[r²SCAN] hexagonal LiRaF3 (lithium radium fluoride) (space group P6_3/mmc): net spin moment = 0.00 μ_B/atom
[HSE] tetragonal AgCu2VTe4 (silver copper vanadium telluride) (space group P-42m): calculated band gap = 1.09 eV
[r²SCAN] tetragonal intermetallic HfNiRh6 (space group P4/mmm): net spin moment = 0.23 μ_B/atom
[r2SCAN+rVV10] rhombohedral Ag2PbHgCl6 (silver lead mercury chloride) (space group R3): calculated band gap = 2.02 eV
[HSE] orthorhombic CsAsO2 (space group Ama2): calculated band gap = 4.73 eV
[r²SCAN] Na2PdTeSe (space group Cmc21): static dielectric constant ε_0 = 13.6
[r2SCAN+rVV10] rocksalt AgI: calculated band gap = 1.08 eV [measured: AgI (P63mc): band gap 2.8 eV]
[r²SCAN] tetragonal intermetallic Ba3PtHg (space group I4mm): density = 7.06 g/cm^3, formation energy with respect to competing phases = 89 meV/atom, cohesive energy E_c = 3.03 eV atom⁻¹, DOS(E_F) = 0.71 per eV per atom
[r2SCAN+rVV10] tetragonal intermetallic Ti5MoAu2 (space group P-4m2): ΔH_f = -0.34 eV atom⁻¹
[Boltzmann equation in PET-MAD, on a structure that the potential relaxed and DFT didn't] monoclinic CuGa2Ge2P5 (space group C2), temperature: 300: MLIP-BTE fraction of phonon thermal conductivity arising from intermode tunneling at room temperature = 0.0 %, relative weight of the four-phonon channel in the scattering of phonons that carry heat, from MLIP-based Boltzmann transport at room temperature = 11 %, mean free path above which phonons carry half of the heat at room temperature (Boltzmann transport, machine-learned potential) = 330.1 nm
[DFT-LDA] TaNbTe4 (space group P2/m): density = 8.70 g/cm^3, DOS(E_F) = 0.66 per eV per atom
[r²SCAN] cubic CaHfF6: net spin moment = 0.00 μ_B/atom
[r²SCAN] tetragonal LiSrAuSnP (space group P4/nmm): ΔH_f = -0.76 eV atom⁻¹
[HSE] triclinic YP8I3 (space group P-1): calculated band gap = 0.72 eV
[r2SCAN+rVV10] trigonal CaAlSiH (space group P3m1): density = 2.31 g/cm^3, formation energy with respect to competing phases = 4 meV/atom, cohesive energy E_c = 3.76 eV atom⁻¹
[r2SCAN+rVV10] cubic intermetallic Li2CdZn (space group F-43m): mean atomic volume = 16.1 Å^3/atom
[phonons alone in PBEsol, at 300 K] LaTh2 (space group I4/mmm): electron mean free path at room temperature = 2.6 nm
[DFT-LDA] cubic CuTe (copper telluride) (space group F-43m), compare: structure: volume in the local-density approximation = 23.42 Å^3/atom, formation energy in the local density approximation = 0.024 eV atom⁻¹ [measured: CuTe (Pmmn): volume 21.37 Å³/atom (diffraction), formation enthalpy -23.5 kJ/mol (give or take 0.016, at 298 K, from the electromotive force of cells)]
[r²SCAN] orthorhombic KBa3Ge4 (potassium barium germanide) (space group Pmm2): r2SCAN square-wire resistivity ρ (w = 8 nm, T = 300 K) = 62.8 micro-ohm cm
[r²SCAN] Ta2O5 (space group I41/amd): ΔH_f = -3.09 eV atom⁻¹ [measured: Ta2O5 (phase not stated): formation enthalpy -2090 kJ/mol (298 K)]
[r2SCANh] cubic La3TlC (lanthanum thallium carbide) (space group Pm-3m): density = 7.25 g/cm^3
[r2SCAN+rVV10] tetragonal KLaTe2 (potassium lanthanum telluride) (space group I4_1/amd): density = 4.83 g/cm^3, cohesive energy E_c = 4.22 eV atom⁻¹
[HSE] hexagonal Na2Zn3As2Te (space group P6_3mc): calculated smallest direct gap = 1.33 eV
[r2SCAN+rVV10] monoclinic Tl4SeCl2 (space group Cc): ΔH_f = -0.84 eV atom⁻¹